Computed values

Sb2 Se2 Te1, freestanding sheet / DFT (PBE) (remark: doubtful) / E_vac − E_CBM: 4.3 eV
Cd4S3Se (Pmm2), +0.8% biaxial strain in the (001) plane / DFT (PBE) / computed minimum direct band gap: 0.829 eV
Hf4 Se10 Zr1, freestanding sheet, +4.8% biaxial strain in its plane / DFT (r2SCAN) / mean nearest-neighbour (NN) spacing: 2.709 Å / thickness d from the bottommost to the topmost atom: 2.949 Å / distance from hafnium to the closest atom in its first coordination shell: 2.707 Å / distance from Hf to its farthest first-shell neighbor: 2.715 Å
half-Heusler TaFeSb (F-43m) / DFT-LDA / average electron effective mass: 0.34 m_0
C1 Ge2 Si3 (P3m1) / revTPSS / electronic density of states near the Fermi level (within about 0.2 eV): 0.140 states/eV per atom
Cl1 I1 Rb2 (R-3m) / MACE-MPA-0 (machine-learned potential) / V/N: 44 Å^3/atom
Ag1 Cu1 Ni1 Sn1 (R3m) / DFT (r2SCAN) / ΔEf: 0.1 eV per atom
C2 Ti1 V1 (P4/mmm) / DFT (PBEsol) / electronic density of states near the Fermi level (within about 0.2 eV): 0.410 states/eV per atom / average band velocity magnitude at EF: 4.447 10⁵ m/s / shear modulus (VRH average): 213.8 GPa / polycrystalline Young's modulus (Hill): 515.6 GPa / second-order elastic constant C11: 565.9 GPa / second-order elastic constant C12: 181.0 GPa
Ba1 Ca1 O6 Ti2 (P4mm), -1.5% biaxial strain in the (001) plane / rigid-ion Morse (force field) (remark: doubtful: it relaxed to a cell whose proportions differ from the given one's by over 8%) / V/N: 12 Å^3/atom
Mn3 Sn2 V3 (Amm2), +1.6% biaxial strain in the (001) plane / WC / electronic density of states near the Fermi level (within about 0.2 eV): 0.844 states/eV per atom / DOS spin polarization near EF: 21.75 % / maximum local spin moment: 1.433 Bohr magnetons
Al1 N4 Sc1 Y2 (Pmm2), on the lattice of Y2GaAlN4 / DFT (r2SCAN) / computed minimum direct band gap: 1.806 eV
magnesium germanium nitride (R3m) / GW (G₀W₀@PBE) / computed Eg: 1.6 eV [experiment: MgGeN2 (Pna21): band gap = 4.28 eV (film, optical transmittance)]
BiPS4 (I-4), on the lattice of InPS4 / DFT-LDA (remark: doubtful) / second-order elastic constant C44: -105.5 GPa
Ba1 Ca1 Nb1 O6 Zr1 (F-43m) / DFT (PBE) / electronic density of states near the Fermi level (within about 0.2 eV): 0.203 states/eV per atom
CsTiBr3 (P63/mmc), +2% biaxial strain in the (0001) plane / DFT (PBEsol) / lattice parameter a: 7.845 Å / lattice constant c: 5.796 Å / mass density: 4.521 g/cc / mean nearest-neighbour (NN) spacing: 2.854 Å / distance from bromine to the closest atom in its first coordination shell: 2.638 Å / distance from Br to its farthest first-shell neighbor: 2.638 Å [experiment: unstrained CsTiBr3 (hexagonal, P63/mmc): a = 7.64, c = 6.16 Å]
Ge1 N8 Si3 Sn1 Zr1 (R3m), +2.4% uniaxial strain along [0001] / DFT (PBEsol) / average electron effective mass: 0.17 m_0
ScAlB2N4 (R3m), on the lattice of GaAlB2N4 / DFT (PBE) / computed minimum direct band gap: 2.793 eV
ZrTi4N5 (I4/m), -1% biaxial strain in the (001) plane / revPBE / electronic density of states near the Fermi level (within about 0.2 eV): 0.410 states/eV per atom
Cr2 Ni2 O7 (C2/m) / PBE+U / maximum local spin moment: 1.770 Bohr magnetons
Mn1 O3 Sb1 (R3m), -2% biaxial strain in the (0001) plane / MACE-MPA-0 (machine-learned potential) / elastic strain energy: 7.055 meV atom⁻¹ / average in-plane stress (tensile positive): -4.467 GPa
Ca2 H4 Mg1 O10 Sb2 (P-1) / DFT (PBEsol) / ΔEf: -1.9 eV per atom
BaFe2Al9 (P6/mmm), -0.5% biaxial strain in the (0001) plane / DFT (PBE) / elastic strain energy: 0.440 meV atom⁻¹ / average in-plane stress (tensile positive): -0.748 GPa
A15 Nb3Sb, +0.8% uniaxial strain along [001] / DFT (PBE) / V/N: 19 Å^3/atom [experiment: unstrained Nb3Sb (Pm-3n): volume = 18.19 Å³/atom (diffraction)]
S1 Se3 W2 (C2/m) / HSE06@PBE / computed minimum direct band gap: 1.799 eV